First-principles data

formula; symmetry; system; theory; remark; calculated smallest direct gap [eV]; lab value
Pb8S2Se5Te; No. 6; -; HSE06@PBE; -; 0.569; -
Sn9Si3O16; No. 21; -; r2SCAN+rVV10; -; 1.518; -
Ge2ZrSnO6; R3m; at 6 GPa; MS2; -; 3.121; -
LiBiV4O12; No. 2; -; DFT-r2SCAN; -; 1.803; -
SnGe2N4; No. 74; (001) in-plane biaxial strain of -0.75%; HSE06@PBE; -; 1.671; -
Sn2GeSi3N8; No. 5; -; HSE06@PBE; -; 3.161; -
Sb2SeTe2; No. 160; -; DFT (LDA); -; 0.210; Sb2SeTe2 (alloy, R-3m): band gap = 0.24 eV (300 K, infrared transmission)
KZn2BO3Cl2; No. 155; (0001) in-plane biaxial strain of +0.8%; HSE06@PBE; -; 6.072; -
Sb2Se2Te; R-3m; -; HSE06@PBE; -; 0.443; -
ZrS2; No. 164; -; DFT-HSE06; -; 2.271; -
PtSe2; -; nanosheet, biaxially strained in plane by -0.75%; PBEsol+SOC; -; 1.407; -
Bi4PO4I; No. 12; -; DFT-HSE06; -; 1.026; -
GaScN2; No. 156; -; GW (G₀W₀@PBE); -; 3.205; -
WMo3Se2Te6; No. 187; -; PBE0@PBE; -; 1.770; -
Te2V2O9; No. 43; -; DFT-PBE; -; 2.228; optical gap = 2.0 eV (roughly, from the cutoff near 620 nm, at an unstated temperature, by optical transmission, on a single crystal)
Ga3PAsSb; No. 44; +2.4% axial strain in the [001] direction; DFT-PBEsol; doubtful: the gap is so narrow that the bands may be crossed or inverted; 0.145; -